Computed values

rVV10 run on IrOI2 (Immm) finished: lowest zone-center optical phonon frequency (negative if imaginary) = 46.65 cm-1
DFT (PBEsol) run on RuTi3 (Fm-3m) finished: elastic stiffness c44 = 45.92 GPa, Poisson's ratio from the Hill-averaged bulk and shear moduli = 0.369, polycrystalline P-wave velocity = 5.833 km/s, aggregate shear-wave velocity V_S = 2.657 km/s, Debye characteristic temperature from elastic data = 361.7 K
DFT (PBEsol) run on Ga2MgO3Se (P1) (remark: without LO-TO splitting) finished: ω_max(Γ) = 652 cm-1
DFT (r2SCAN) run on Mg2Sr3BaAs4 (Cm), uniaxial strain ∥ [001]: +0.75% finished: strain energy = 0.242 meV atom⁻¹, σ (uniaxial, tension positive) = 0.347 GPa
hybrid DFT (HSE06) run on Mo2Nb2TiN5 (P3m1) finished: theoretical electronic band gap = 0.00 eV
DFT (r2SCAN) run on Pb3Cd2S2Se3 (R3m) (remark: doubtful) finished: theoretical electronic band gap = 1.02 eV
PET-OMat-S (machine-learned potential) run on Ag3CuMg2Ca6 (I4mm) finished: ΔE_f = -0.18 eV/atom
DFT (r2SCAN) run on SnIr3Ti3Li3Si2 (Imm2), ε_biax = +1.5% in the (100) plane finished: average volume per atom = 14.2 Å^3/atom
DFT (LDA) run on ZrHf5C (Cm) (remark: doubtful: it includes the strain energy of another functional's geometry) finished: ΔE_f = -0.21 eV/atom
r2SCANh run on Al2B3P4Sb (R3m) finished: theoretical electronic band gap = 1.16 eV
DFT (r2SCAN) run on Pd2MgCaGe2 (P-3m1) finished: phonon-limited basal-plane resistivity at room temperature = 18.34 μΩ·cm, c-axis resistivity due to electron-phonon scattering at room temperature = 101.9 μΩ·cm, electron-phonon interaction constant lambda = 0.799, electron mean free path λ (300 K) = 5.669 nm
DFT (PBEsol) run on Y4RuCo (I422) finished: lowest zone-center optical phonon frequency (negative if imaginary) = 65.09 cm-1
SOGGA run on PuCl3 (P63/m), +1.5% biaxial strain in the (0001) plane finished: maximum site-projected spin moment = 4.999 μB, strain energy = 1.506 meV atom⁻¹, avg. in-plane stress (+ = tension) = 0.718 GPa
DFT (PBEsol) run on RuMnScSi2 (I-4m2) (remark: doubtful: it relaxed to a cell whose proportions differ from the given one's by over 8%) finished: net spin moment = 0.53 μB per atom
PBEsol+DMFT run on MgZrPd2 (Fm-3m) finished: theoretical electronic band gap = 0.00 eV
DD-r2SCANH run on YScO3 (Imma) finished: theoretical electronic band gap = 6.19 eV; vs experiment: YScO3 (phase not stated): band gap 5.8 eV (film, co-sputtered on Ge)
PET-MAD-S 1.6 (machine-learned potential) run on AlGa3InAs2Sb3 (Cm), 4.5 GPa finished: average volume per atom = 25.5 Å^3/atom
SCAN run on NiAs-type SnIr finished: average volume per atom = 18.9 Å^3/atom; vs experiment: volume 19.05 Å³/atom (diffraction)
AM05 run on V2HfC2 (R-3m) finished: ΔE_f = -0.59 eV/atom
DFT (r2SCAN) run on WMo2Ti3B6 (C2) finished: density ρ = 7.886 g/cm³, mean distance to the closest neighbouring atom = 2.079 Å, cell length a = 6.915 Å, lattice parameter b = 8.419 Å, lattice constant c = 4.416 Å, cell angle beta (conventional cell) = 106.9 deg
hybrid DFT (HSE06) run on BaRhCoAs2 (I-4m2) finished: average volume per atom = 20.0 Å^3/atom
DFT (LDA) run on KTaO3 (Cmmm) (remark: doubtful: it includes the strain energy of another functional's geometry) finished: ΔE_f = -2.98 eV/atom; vs experiment: KTaO3 (perovskite, Pm-3m): formation enthalpy -1408 kJ/mol, or -2.919 eV/atom (powder, calorimetry)
DFT (LDA) run on Ti3InN (Pm-3m), +2% biaxial strain in the (001) plane, other dimensions held finished: theoretical electronic band gap = 0.00 eV
GW (G0W0@PBEsol) run on post-perovskite calcium tin oxide, uniaxial strain ∥ [100]: +2% finished: theoretical electronic band gap = 3.99 eV; vs experiment: unstrained CaSnO3 (orthorhombic perovskite): band gap 4.4 eV
HISS run on MnV3Ta2 (R-3m), using the Zr2V3Mn cell parameters finished: theoretical electronic band gap = 0.00 eV
DFT (r2SCAN) run on Pd3Sc2Y (P4/mmm) finished: ρ_0 × λ (∥ c) = 9.447 10⁻¹⁶ Ω m²
DFT (PBEsol) run on LiNaS (P42/mmc) finished: arithmetic mean of the Voigt and Reuss shear moduli = 14.24 GPa, isotropic Young's modulus in the Voigt–Reuss–Hill (VRH) scheme = 37.62 GPa, elastic stiffness c11 = 63.10 GPa, elastic stiffness c12 = 22.55 GPa, elastic stiffness c13 = 19.64 GPa
DFT (PBEsol) run on ZnSc2O4 (R3m), 4 GPa finished: lowest zone-center optical phonon frequency (negative if imaginary) = 90.82 cm-1, average κ_L at room temperature = 7.336 W/mK, basal-plane (⊥ c) lattice thermal conductivity at room temperature = 8.264 W/mK, c-axis phonon thermal conductivity κ_ph at room temperature = 5.479 W/mK, orientation-averaged phonon thermal conductivity at room temperature for isotopically pure material = 7.410 W/mK
DFT (PBEsol) run on OsRb2O2F4 (C2/m), shear strain of +1.5% between the [010] and [100] directions (remark: doubtful) finished: static dielectric constant = 8.6
rVV10 run on Bi2BaS4 (R-3m) (remark: without LO-TO splitting) finished: ω_max(Γ) = 252 cm-1
DFT (r2SCAN) run on InCu2 (C2/c) finished: average volume per atom = 14.8 Å^3/atom
PBEsol+SOC run on Hf3Ti2CN4 (P-6m2) finished: DOS within ~0.2 eV of E_F = 0.734 states/eV per atom